According to DFT-r2SCAN, Rh5Sn (Cmmm) has an electronic density of states near the Fermi level (within about 0.4 eV) of 1.136 states/eV per atom.
At the LAK level, KFeO3 (Pm-3m) shows a net magnetization of 0.91 μB per atom.
According to BEEF-vdW, Cu3Ag3Sn2 (Pmm2) (1 + 1 superlattice) has an electronic density of states near the Fermi level (within about 0.4 eV) of 0.267 states/eV per atom.
At the MACE-MPA-0 (machine-learned potential) level, TiNi2Si2 (I4/mmm) shows a volume of 13.1 A^3/atom.
At the MACE-MPA-0 (machine-learned potential) level, YPtPdIn (P6_3mc) shows an elastic stiffness c44 of 35.15 GPa, a Poisson's ratio from the Hill-averaged bulk and shear moduli of 0.334, a polycrystalline longitudinal sound velocity of 3.917 km/s, a S-wave velocity of the polycrystalline material of 1.954 km/s and a Debye temperature (elastic) of 237.2 K.
According to OFR2, wurtzite GaP (P63mc) has a volume of 20.0 A^3/atom. In the lab, GaP (F-43m) shows a volume of 20.24 Å³/atom (diffraction).
At the r²SCAN+D3(BJ) level, HfZrTi2Te8 (P2_1/m) (2 + 2 superlattice) shows a ρ_calc of 6.663 g/cc, an average nearest-neighbour interatomic distance of 2.804 Å, an a-axis lattice constant of 6.724 Å, a lattice constant b of 3.884 Å, a c of 26.45 Å and a lattice angle β of the conventional cell of 90.17 deg.
According to PET-OMat-S (machine-learned potential), Ca2PtRhSi2 (P2_1/m) (2 + 2 superlattice) has a Hill-averaged shear modulus GH of 42.81 GPa, an E_Hill of 105.1 GPa, a Poisson's ratio from the Hill-averaged bulk and shear moduli of 0.228, a polycrystalline longitudinal sound velocity of 4.505 km/s, a S-wave velocity of the polycrystalline material of 2.676 km/s and a Debye temperature (elastic) of 324.4 K.
At the PET-OMat-S (machine-learned potential) level, Zr3Pb (P63/mmc) shows a volume of 23.0 A^3/atom.
At the DFT (LDA) level, Pt2InGaSi2 (P21/m) (2 + 2 superlattice) shows an electronic density of states near the Fermi level (within about 0.4 eV) of 0.321 states/eV per atom.
At the N12 level, cubic inverse perovskite Sr3SiO shows a volume of 24.4 A^3/atom. In the lab, Sr3SiO (Pnma) shows a volume of 25.54 Å³/atom (diffraction).
According to DFT-HSE06, Sr3Ca3SeTeS4 (P1) (1 + 1 superlattice) has a formation energy per atom of -2.18 eV per atom.
At the DFT-HSE06 level, Nb5RuSi2 (P-4m2) shows an electronic density of states near the Fermi level (within about 0.4 eV) of 0.365 states/eV per atom.
According to PET-OMat-S (machine-learned potential), TiN (titanium mononitride) has a formation energy per atom of -1.78 eV per atom. In experiments on it, the formation enthalpy is -1.751 eV/atom (fcc metal lattice, 298 K).
According to DFT-PBEsol, CuCNSe (P6_3mc) has a formation energy per atom of 0.29 eV per atom.
At the MACE-MPA-0 (machine-learned potential) level, LaCl2I (P2_1/m) shows a bulk modulus B0 of 27 GPa.